First-principles data

MACE-MPA-0 (machine-learned potential) run on tetragonal NaLiAg2HfS4 (P-42m) finished: shear sound speed (polycrystalline) = 1.973 km s⁻¹, Debye temperature from elastic constants = 221.8 K
DFT (r2SCAN) run on monoclinic Ta-Mo-W compound Ta10MoW (C2/m), biaxially strained by -0.75% in the (001) plane finished: volume per atom = 17 Å³ per atom
hybrid DFT (HSE06) run on trigonal NaPbTlBr6 (sodium lead thallium bromide) (P312) finished: elastic stiffness coefficient c33 = 16.71 GPa, elastic stiffness coefficient c44 = 3.58 GPa, polycrystalline Poisson's ratio ν (Hill average) = 0.350, longitudinal wave velocity of the polycrystalline aggregate = 2.030 km s⁻¹, shear sound speed (polycrystalline) = 0.976 km s⁻¹, Debye temperature from elastic constants = 99.71 K
DFT (PBEsol) run on LiCu2VSe4 (P-42m) finished: volume per atom = 23 Å³ per atom
hybrid DFT (HSE06) run on tetragonal SrSiN2 (I-42d) finished: calculated bandgap energy = 4.7 eV; vs measured: SrSiN2 (P21/c): band gap 4.2 eV (powder, diffuse reflectance)
DFT (LDA) run on tetragonal TaPdNi2Ge2 (tantalum palladium nickel germanide) (P4mm) finished: total magnetic moment per atom = 0.0 Bohr magnetons per atom
rVV10 run on In3GaSe2S2 (R3m), -1% biaxial strain in the (0001) plane finished: volume per atom = 27 Å³ per atom
revPBE0 run on monoclinic Cs3RbPd2Te4 (cesium rubidium palladium telluride) (C2), P = 2 GPa finished: calculated smallest valence-to-conduction band gap at the same k-point = 2.203 eV
DFT (r2SCAN) run on tetragonal CeFeGe3 (cerium iron germanide) (I4mm), P = 2.5 GPa (remark: doubtful: the average over energy may be far from the value at the Fermi level itself, and can even change the other way) finished: electronic density of states near the Fermi level (within about 0.2 eV) = 0.801 states/eV per atom
rVV10 run on 1T-SnSe2 (P-3m1), +0.75% uniaxial strain parallel to [1-100] finished: volume per atom = 27 Å³ per atom; vs measured: unstrained SnSe2 (P-3m1): volume 25.74 Å³/atom (diffraction)
MACE-MPA-0 (machine-learned potential) run on tetragonal Pb4CdTe5 (lead cadmium telluride) (I4/mmm) finished: elastic stiffness coefficient c44 = 12.35 GPa, polycrystalline Poisson's ratio ν (Hill average) = 0.284, longitudinal wave velocity of the polycrystalline aggregate = 2.876 km s⁻¹, shear sound speed (polycrystalline) = 1.579 km s⁻¹, Debye temperature from elastic constants = 161.5 K
DFT (PBEsol) run on orthorhombic CsRbLi4BiSb (Pmm2), P = 2 GPa (remark: without LO-TO splitting) finished: maximum zone-center phonon frequency (no LO-TO splitting) = 414 cm^-1
optB86b-vdW run on orthorhombic La-Pd-Cu-Zn compound La2PdCuZn4 (Amm2) finished: electronic density of states near the Fermi level (within about 0.2 eV) = 0.464 states/eV per atom
hybrid DFT (HSE06) run on tetragonal K3InBr4 (potassium indium bromide) (I4/mmm), biaxially strained by +3.6% in the (001) plane finished: calculated smallest valence-to-conduction band gap at the same k-point = 3.352 eV
DFT (r2SCAN) run on rhombohedral Hg2SSe (R3m), at the lattice parameters of Cd2SSe finished: mean NN distance = 2.571 angstrom, mean distance d_avg of the 4 nearest atoms from the Hg site = 2.602 angstrom
PET-OMat-S (machine-learned potential) run on monoclinic NaAgBe2Sb2 (sodium silver beryllium antimonide) (C2/m) finished: volume per atom = 21 Å³ per atom